Calculated properties

At the PBEsol level, KYSn2O6 in Amm2 shows a formation energy of -2.2 eV per atom.

According to PBE, cubic caesium calcium chloride (under biaxial strain of -3% in the (110) plane) has a density of 2.951 g/cm³, a mean distance to the nearest neighbour of 2.900 Å, a shortest distance from Ca to its first shell of neighbours of 2.650 Å, a longest distance from Ca to its first shell of neighbours of 2.725 Å and a strain normal to the (110) plane of 2.368 %. In the lab, unstrained CsCaCl3 (Pm-3m) shows a density of 2.9 g/cm³.

According to PBE, β-GaAlO3 has a shortest distance from Al to its first shell of neighbours of 1.873 Å and a longest distance from Al to its first shell of neighbours of 2.031 Å.

According to PET-MAD-S 1.6 (machine-learned potential), SnGe7Si2 in R3m has a bulk modulus of 63 GPa.

At the rev-vdW-DF2 level, Sn2Si4C3Ge3 in P3m1 shows a volume of 17 Å³ per atom.

At the r2SCAN level, α-diplatinum silicide (uniaxial strain ε = +3.6% along [100]) shows a volume of 16 Å³ per atom. In experiments on unstrained Pt2Si (I4/mmm), the volume is 15.49 Å³/atom (diffraction).

According to rev-vdW-DF2, GeSc2Te4 in R3m has a formation energy of -0.9 eV per atom.

At the PBEsol level, YSc5N6 in P-3m1 (under biaxial strain of +2.4% in the (0001) plane) shows a volume of 12 Å³ per atom.

According to r2SCAN, In4AlSbAs4 in Cm has a density of 5.274 g/cm³, a mean distance to the nearest neighbour of 2.589 Å, a lattice constant a of 14.30 Å, a lattice constant b of 4.333 Å, a lattice constant c of 10.57 Å and a β of the conventional cell of 119.3 °.

According to r2SCAN, SrMn2Sb2 in P-3m1 (remark: not the ground state) has a magnetic moment of 1.7 μB per atom.

At the RPBE level, ζ′-Au5Sn (uniaxial strain ε = -1% along [11-20]) shows a density of states within about 0.2 eV of the Fermi level of 0.278 states/eV per atom.

At the HSE06@PBE level, RuSi in F-43m shows a calculated smallest direct gap of 0.364 eV. When RuSi (P213) is measured, the band gap is 0.26 eV (electrical transport).

According to r2SCAN, skutterudite LaRu4P12 has a density of states within about 0.4 eV of the Fermi level of 0.207 states/eV per atom.

At the PBE level, La2MnFeO6 in R-3 shows a formation energy of -2.5 eV per atom.

According to SevenNet-0 (machine-learned potential), Cd2Be2ZnTe5 in R3m has a bulk modulus of 44 GPa.

At the GW (G0W0@PBE) level, h-boron nitride in P63/mmc (ε = +3.6% along [1-100], all other strain components zero) shows a calculated band gap of 4.8 eV. As measured, unstrained BN (hexagonal, P63/mmc) has a band gap of 6.4 eV (approximate).